Calculated properties

MoTe2 (space group P-6m2), Ta substituting for Mo (site 2 of 3), 1 in 12 by r2SCAN+rVV10 -> cell length a 3.561 Å, c 28.56 Å, ⟨dNN⟩ (dopant site, 6-fold coordination) 2.765 Å, atomic volume change ΔΩ/Ω0 0.237 %
SrYZn2Ga2 (space group C2/m), Ta substituting for Sr, 1 in 4 by r2SCAN -> cell length a 7.783 Å, unit-cell edge length b 4.362 Å, c 7.282 Å, ⟨dNN⟩ (dopant site, 14-fold coordination) 3.147 Å, atomic volume change ΔΩ/Ω0 -7.913 %
orthorhombic ZrMnGe (space group Pnma) by PBEsol -> cell length a 6.607 Å, unit-cell edge length b 3.702 Å, c 7.704 Å, calculated density 7.713 g/cc, average nearest-neighbor distance ⟨dNN⟩ 2.535 Å, shortest nearest-neighbor distance 2.434 Å
hexagonal TaWS2Te2 (space group P-6m2) by r2SCAN+D3(BJ) -> cell length a 3.409 Å, c 13.20 Å
orthorhombic TlPS3 (space group Immm) by HSE06 -> cell length a 7.120 Å, unit-cell edge length b 8.372 Å, c 9.109 Å, calculated density 4.055 g/cc, average nearest-neighbor distance ⟨dNN⟩ 2.283 Å, shortest nearest-neighbor distance 1.974 Å [experiment: a = 6.892, b = 7.932, c = 9.019 Å (diffraction, on the paper's own axes)]
C38-type MnAlGe, substitutional silicon impurity at the aluminum site (SiAl), 1 out of 8 by r2SCAN -> cell length a 3.876 Å, c 5.932 Å, ⟨dNN⟩ (dopant site, 9-fold coordination) 2.631 Å, atomic volume change ΔΩ/Ω0 0.188 %
sulphotsumoite (Bi3Te2S), substitutional zinc impurity at the bismuth site (ZnBi) (next to 3 Bi), 5.56% Zn doping by r2SCAN+D3(BJ) -> cell length a 4.292 Å, c 24.00 Å, ⟨dNN⟩ (dopant site, 3-fold coordination) 2.698 Å, atomic volume change ΔΩ/Ω0 -0.864 %
Ca3Rh8In (space group R3m), Pt substituting for Rh (site 2 of 4), 1 in 32 by r2SCAN -> cell length a 5.265 Å, c 25.88 Å, ⟨dNN⟩ (dopant site, 6-fold coordination) 2.689 Å, atomic volume change ΔΩ/Ω0 0.203 %
CrPd3Au2 (space group P2/m) by PBEsol -> cell length a 3.958 Å, unit-cell edge length b 3.863 Å, c 6.271 Å
tetragonal TaRu2Pt (space group P4/mmm) by r2SCAN -> cell length a 3.914 Å, c 3.852 Å
tetragonal Mn2PdNi9 (space group P4/mmm) by PBEsol -> cell length a 3.535 Å, c 10.61 Å
trigonal Zr6PtSb2 (space group P31m), substitutional bismuth impurity at the antimony site (BiSb), 1 out of 12 by r2SCAN -> cell length a 7.857 Å, c 3.714 Å, ⟨dNN⟩ (dopant site, 9-fold coordination) 3.050 Å, atomic volume change ΔΩ/Ω0 0.277 %
Pd2SeS3 (space group Pc) by r2SCAN+rVV10 -> cell length a 5.638 Å, unit-cell edge length b 7.619 Å, c 5.545 Å, calculated density 5.410 g/cc, average nearest-neighbor distance ⟨dNN⟩ 2.221 Å, β angle of the conventional unit cell 90.21 °
CaPd4P2 (space group P42/mnm) by r2SCAN -> cell length a 7.793 Å, c 3.701 Å
orthorhombic Au3Sb2 (space group Ibam), substitutional phosphorus impurity at the antimony site (PSb), 25% P doping by PBEsol -> cell length a 6.438 Å, unit-cell edge length b 11.04 Å, c 5.882 Å, ⟨dNN⟩ (dopant site, 7-fold coordination) 2.654 Å, atomic volume change ΔΩ/Ω0 -5.148 %
CuGa2Te4, (101) slab, with a thickness of about 10 Å, orientation given in the ordered crystal's own axes by PBEsol -> cell length a 5.684 Å, unit-cell edge length b 13.45 Å, average nearest-neighbor distance ⟨dNN⟩ 2.555 Å, thickness d from the bottommost to the topmost atom 9.179 Å